1. NiCo2RuSi8 (Pmmm, No. 47), +1.5% biaxial strain in the (001) plane: SCAN density of electronic states g(E) within roughly 0.4 eV on either side of the Fermi level 0.327 states/eV per atom
2. ordered Zr0.5Ti0.5Ge (Amm2, No. 38), +2% biaxial strain in the (001) plane: PW91 density of electronic states g(E) within roughly 0.2 eV on either side of the Fermi level 0.470 states/eV per atom
3. MoK2Cl6 (Fm-3m, No. 225): PET-OMat-S (machine-learned potential) average volume per atom 28.2 Å^3/atom [measured: volume = 26.55 Å³/atom (diffraction)]
4. La2CoMnO6 (Fm-3m): LDA average volume per atom 10.6 Å^3/atom
5. TaLaMg2O6 (P4/mmm, No. 123): SevenNet-l3i5 (machine-learned potential) frequency of the lowest Γ-point optical mode (negative values denote imaginary frequencies) -314.6 cm^-1
6. fluorite-type HgF2, at 2.5 GPa: PBE0@PBE calculated electronic band gap 3.73 eV
7. MnCd2Ge (P-42m): PBE net magnetic moment μ 0.40 Bohr magnetons per atom
8. PtSn4 (Ccce), -1.5% biaxial strain in the (001) plane: AM05 average volume per atom 22.8 Å^3/atom [measured: unstrained PtSn4 (Ccce): volume = 23.39 Å³/atom (diffraction)]